Simulation summary

| compound | symmetry | case | experiment | method | remark | result |
|---|---|---|---|---|---|---|
| InGaAs2 | C222 | neutral In-on-As antisite (site 2 of 2), 24-atom cell | - | DFT-PBEsol | doubtful | net magnetic moment of the simulation cell (spin only) 0.193 μ_B; largest on-site spin moment 0.022 μ_B |
| ZnPb$_{3}$Se$_{4}$ | #221 | - | - | DFT-HSE06 | doubtful: the cell and its end members may not have kept one structure | E$_{mix}$ (ref. PbSe and ZnSe, both Fm$\bar{3}$m) 117.4 meV/atom |
| MgV$_{2}$O$_{4}$ | #141 | - | ordered moment 0.7 μB (for V, neutron diffraction) | DFT-r2SCAN | - | largest on-site spin moment 1.559 μ_B |
| Ta2NbMo8 | C2/m | (100) surface, 7.8 Å film | - | DFT-HSE06 | doubtful: it includes the strain energy of another functional's geometry | γ$_{surf}$ 3.61 J/m^2 |
| ordered InP$_{0.2}$As$_{0.8}$ | #139 | (110)-oriented surface, 11.2 Å film | - | optPBE-vdW | doubtful | mean density of states in a window of roughly ±0.2 eV centred on E$_{F}$ 0.595 states/eV per atom |
| Ga$_{2}$Al$_{2}$PAs$_{3}$ | #25 | As-site Te (site 1 of 2), 1 in 12 | - | DFT-r2SCAN | - | lattice parameter a 4.005 Å; b 7.982 Å; c 5.644 Å; mean distance between the dopant and its 4 nearest neighbours 2.697 Å; relative change in mean atomic volume 1.642 % |
| MgB | #166 | (11$\bar{2}$0)-oriented surface, 7.8 Å film | - | DFT-r2SCAN | - | mean density of states in a window of roughly ±0.2 eV centred on E$_{F}$ 0.274 states/eV per atom |
| HfTiFe$_{2}$Ir$_{2}$Ga$_{2}$ | #115 | neutral Hf-on-Ti antisite defect, 32-atom cell | - | DFT-PBEsol | - | mean density of states in a window of roughly ±0.4 eV centred on E$_{F}$ 0.310 states/eV per atom |
| β-MnO$_{2}$ | #136 | neutral vacancy on the Mn sublattice, 24-atom cell | - | HSEsol | - | net magnetic moment of the simulation cell (spin only) 3 μ_B; largest on-site spin moment 2.488 μ_B |
| HfPd$_{2}$Ag | #123 | Hf-site Zr, 1 in 8 | - | DFT-r2SCAN | - | lattice parameter a 3.415 Å; c 5.795 Å; mean distance between the dopant and its 10 nearest neighbours 2.837 Å; relative change in mean atomic volume 0.218 % |
| Pb2STe | R-3m | neutral Pb-on-Te antisite, 32-atom cell | - | LAK | - | net magnetic moment of the simulation cell (spin only) 2 μ_B; largest on-site spin moment 0.778 μ_B |
| cubic Nb$_{3}$Sn | - | Nb-site Pt, 1 in 24 | - | DFT-r2SCAN | - | substitutional energy -1.15 eV |
| Cs$_{2}$K$_{2}$ZnSb$_{2}$ | #166 | - | - | DFT (LDA) | - | volume per atom 42.5 Å³ per atom |
| Fe3Sn2Ge | P6/mmm | As substituting for Ge, 1 in 6 | - | DFT-r2SCAN | not the ground state | substitutional energy -0.18 eV |
| TaAg2Pt2 | Cm | - | - | DFT-r2SCAN | - | formation energy from the elements -0.26 eV atom⁻¹ |
| HfNiGe$_{2}$ | #31 | (100)-oriented surface, 7.8 Å film | - | r2SCAN+rVV10 | - | mean density of states in a window of roughly ±0.2 eV centred on E$_{F}$ 0.524 states/eV per atom |
| TiCo$_{2}$Al | - | (100) slab, about 9 Å thick (on the ordered crystal's own axes) | - | DFT-PBEsol | doubtful: the cells may be in different spin or electronic states, so their differences needn't come from the stated change | mean density of states in a window of roughly ±0.2 eV centred on E$_{F}$ 0.986 states/eV per atom |
| Hf$_{3}$S$_{5}$Te | #157 | freestanding sheet, 4 layers | - | DFT-r2SCAN | doubtful | CBM depth below vacuum 4.96 eV |
| Mg$_{2}$HfZn$_{3}$ | - | (101) slab, about 12 Å thick ({310} on the underlying cubic axes), with Ca for the outermost Mg | - | HSE12+SOC | - | workfunction 3.29 eV |
| Nb$_{6}$CuAsP | #174 | - | - | MACE-MPA-0 (machine-learned potential) | doubtful: the cell and its end members may not have kept one structure | E$_{mix}$ (ref. Nb$_{6}$CuP$_{2}$ and Nb$_{6}$CuAs$_{2}$, both P$\bar{6}$2m) -16.19 meV/atom |
| TiV2Se6 | C2/m | sheet, 1 layer | - | PBEsol+DMFT | - | maximum PM-phase persistent d-shell moment 0.855 μ_B; maximum instantaneous local moment of a d shell 1.985 μ_B; mass enhancement factor 1.797 |
| Ba2Ag2Sn | C2/c | - | - | DFT-PBEsol | - | formation energy from the elements -0.46 eV atom⁻¹ |
| BeCdZnTe3 | P3m1 | neutral Te-on-Zn antisite, 24-atom cell, from the pure elements | - | DFT-r2SCAN | - | defect formation energy 3.12 eV |
| Mo$_{2}$Ru$_{3}$Co$_{3}$ | #38 | neutral vacancy on the Mo sublattice (site 1 of 2), 32-atom cell | - | DFT-r2SCAN | - | mean density of states in a window of roughly ±0.4 eV centred on E$_{F}$ 1.014 states/eV per atom |